First-principles data

crystal & space group & case & functional & calculated bandgap [eV] & measured \\
\hline
FeNi4 & Immm & +1.5% biaxial strain in the (100) plane & HSE06 & 0.00 & - \\
AuGeAs & No. 160 & on the lattice of AuSiAs & HSE06 & 0.85 & - \\
thortveitite-type scandium pyrogermanate & - & - & GW (G0W0 from HSE06) & 7.34 & - \\
SnZnCdO4 & No. 74 & - & GW (G0W0 from r2SCAN) & 2.01 & - \\
lithium peroxide (LiO) & No. 189 & at 3 GPa & PBEsol & 1.89 & LiO (P63/mmc) at ambient pressure: optical gap = 3.0 eV (powder, 295 K, UV/Vis diffuse reflectance) \\
Nb10GaGe & C2/m & - & PBEsol & 0.00 & - \\
SrSi2 & P63mc & on the lattice of BaSi2 & HISS+SOC & 0.00 & unstrained SrSi2 (SrSi2 type, P4332): band gap = 0.04 eV (thermal gap from carrier density at 180-300 K, Hall carrier density) \\
YNiGe2 & Amm2 & - & PBEsol & 0.00 & - \\